Simulation summary

compound	symmetry	observed	method	atomic volume [Å3/atom]
TiO	P-62m	TiO (Fm-3m): volume = 9.11 Å³/atom (diffraction)	PBE	10.5